Experimentally, TiNa2GeO5 (P4/nmm) has a volume of 12.71 Å³/atom (diffraction). At the GGA-PBE level, natisite-type TiNa2GeO5 shows an atomic volume of 13.1 Å³ per atom.

According to r2SCAN meta-GGA, Cu2LiP (space group P-3m1, #164) has an atomic volume of 12.9 Å³ per atom.